Formula, Space group, Case, Method, V/N [A^3/atom], experiment
Nb3Ta, Cmcm, -, r2SCAN+SOC, 18.0, -
fcc copper, -, -, LAK, 12.2, volume 11.60 Å³/atom (diffraction)
chalcopyrite zinc silicon arsenide, -, at p = 3 GPa, DFT (PBEsol), 20.6, -
Al6CuRu2, P-3m1, -, HSE06 hybrid DFT, 16.3, -
W5Ta, Cmmm, -, PET-OMat-S (machine-learned potential), 16.4, -
Bi2Si2O7, C2/m, at p = 12 GPa, DFT (PBEsol), 11.8, -
Ca3Sr2Ba, P4/mmm, -, r2SCAN meta-GGA, 51.2, -
K2NiF4-type Ca2SiO4, I4/mmm, +1.6% uniaxial strain along [110], r2SCAN meta-GGA, 10.7, unstrained Ca2SiO4 (P21/c): volume 12.33 Å³/atom (diffraction)